Formula & Symmetry & Case & Method & Remark & Result & experimental value \\
\hline
orthorhombic TiBrI$_2$ & Ama2 & - & M06-SX & - & net moment 0.25 μB/atom & - \\
cubic Ba$_2$CaSeO$_6$ & Fm$\bar{3}$m & - & MACE-MPA-0 (machine-learned potential) & - & volume 14.4 Å³/atom & - \\
cubic Cs$_2$KVBr$_6$ & Fm$\bar{3}$m & spins alternating (001) planes & PBEsol+SOC & - & largest spin moment on one atom 1.888 μB; largest orbital moment on one atom, in size 0.151 μB & - \\
hexagonal MnCN$_2$ (manganese carbodiimide) & P$\bar{6}$m2 & - & LDA & doubtful: the gap is so narrow that the bands may be crossed or inverted & calculated band gap 0.11 eV & MnCN2 (R-3m): band gap = 3.4 eV (powder, 295 K, N K-edge X-ray emission and absorption) \\
rhombohedral V$_2$PSe$_2$ & R$\bar{3}$m & on the lattice of Ti2PSe2 & rev-vdW-DF2 & - & density of states within about 0.2 eV of the Fermi level 0.887 states/eV per atom; spin polarisation near the Fermi level 11.30 %; largest spin moment on one atom 0.211 μB & - \\
triclinic C$_{10}$H$_{10}$Cl$_2$HgN$_6$O$_2$ & P$\bar{1}$ & at 6 GPa & r2SCAN+D3(BJ) & without LO-TO splitting & top optical phonon 3510 cm-1 & - \\
tetragonal AgAlZrSe$_4$ & I$\bar{4}$ & - & HSE03 & - & calculated smallest direct gap 2.571 eV & - \\
HfV2In & P4/mmm & - & SCAN & not the ground state; doubtful & energy of formation 0.07 eV/atom & - \\
triclinic Cu$_2$InAlS$_2$Se$_2$ & P1 & at 4.5 GPa & PBEsol & - & volume 19.9 Å³/atom & - \\
Ag2CuS2 & P21/c & at 4 GPa & PBEsol & - & lattice constant a 3.372 Å; lattice constant b 8.142 Å; lattice constant c 6.224 Å; density 6.929 g/cm³; mean distance to the nearest neighbour 2.350 Å; shortest distance from Cu to its first shell of neighbours 2.273 Å & - \\
Zr2AlO & P63/mmc & - & HISS & - & lowest optical phonon at the zone centre (negative if imaginary) 90.52 cm⁻¹ & - \\
CuCl$_2$ (copper(II) chloride) & - & 2D sheet, +1.2% uniaxial strain in its plane, at right angles to a shortest lattice vector & r2SCAN & - & calculated band gap 0.82 eV & - \\
VMnFeAl & F-43m & - & MS-PBEl & doubtful & energy of formation -0.36 eV/atom & - \\
monoclinic MgIn$_2$Se$_2$S$_2$ & C2 & - & WC & - & mean electron mass 0.16 m_e & - \\
hexagonal UIrAl & P$\bar{6}$2m & - & optPBE-vdW & - & net moment 0.57 μB/atom & saturation moment per atom = 0.32 μB (magnetization) \\
tetragonal Ru$_2$Co$_3$PtAl$_6$ & P4/mmm & - & HISS & doubtful & volume 13.1 Å³/atom & - \\